First-principles data

Calculations on Nb6C5P (P-31m) with r2SCAN yield a volume of 12.0 Å³/atom. Calculations on In4Ga2Se5S (P3m1) (-2.4% uniaxial strain along [1-100]) with rev-vdW-DF2 yield a volume of 27.3 Å³/atom. With PBEsol, we obtain for Y5ScSb6 (C2/m) (-0.75% biaxial strain in the (001) plane) a volume of 27.8 Å³/atom. Calculations on Au3Cu3Sn2 (Pmmm) with PBEsol yield a volume of 16.2 Å³/atom. Calculations on Lu2Mo2C3 (C2/m) (+0.75% biaxial strain in the (001) plane) with PBEsol yield a volume of 13.9 Å³/atom. With GAM, we obtain for Pb2ZnWO6 (I4/m) a volume of 13.5 Å³/atom. With r2SCAN, we obtain for W3Sn (Pm-3n) a volume of 16.8 Å³/atom. Calculations on VAu7 (I4/mmm) with SevenNet-l3i5 (machine-learned potential) yield a volume of 17.7 Å³/atom. With optPBE-vdW, we obtain for LiAgSi2 (P-6m2) a volume of 31.5 Å³/atom. With r²SCAN+rVV10, we obtain for Ti2ZrMoSe8 (C2/m) (+3% biaxial strain in the (100) plane) a volume of 23.5 Å³/atom. With PBEsol, we obtain for V2Cu (Fmmm) (+1.6% biaxial strain in the (001) plane) a volume of 12.6 Å³/atom. Calculations on MnWP2 (P63/mmc) with PBEsol yield a volume of 13.2 Å³/atom. Calculations on SrZn6 (P4/mmm) with r2SCAN (remark: doubtful) yield a volume of 19.7 Å³/atom. Calculations on Ge3Se4 (C2/m) (+1.6% biaxial strain in the (010) plane) with MACE-MPA-0 (machine-learned potential) yield a volume of 24.1 Å³/atom. Calculations on A15 V3Sn (-2.4% uniaxial strain along [111]) with PET-MAD-S 1.6 (machine-learned potential) yield a volume of 14.9 Å³/atom. In the lab, unstrained V3Sn (Pm-3n) shows a volume of 15.23 Å³/atom (diffraction). Calculations on orthorhombic Cu2GeSe3 (Imm2) (+0.75% uniaxial strain along [010]) with r2SCAN yield a volume of 21.6 Å³/atom. Experiment gives unstrained Cu2GeSe3 (Cc) a volume of 21.48 Å³/atom (293 K, diffraction). Calculations on Zr2MoC2 (P4/mbm) with r2SCAN yield a volume of 12.9 Å³/atom. With rVV10, we obtain for C2H8MnN2O4Te2 (P21/c) (at 8 GPa) a volume of 10.8 Å³/atom. Calculations on Ce3Pt4Ge2Si2 (Immm) with PET-OMat-S (machine-learned potential) yield a volume of 19.8 Å³/atom. Calculations on RhCu4Al5 (C2/m) with PET-OMAD-S (machine-learned potential) yield a volume of 13.8 Å³/atom. With PBEsol, we obtain for Co2Sn3 (P-4c2) (+2% biaxial strain in the (001) plane) a volume of 17.9 Å³/atom. With r2SCAN, we obtain for Hf2NbVN4 (P-1) (P-1 order with 80% unlike pairs) a volume of 10.9 Å³/atom. With r2SCAN, we obtain for W2Ru5 (R-3m) a volume of 14.3 Å³/atom. Calculations on Sc5Ag4In (P4/mmm) (+1.5% biaxial strain in the (001) plane) with SevenNet-l3i5 (machine-learned potential) yield a volume of 21.1 Å³/atom.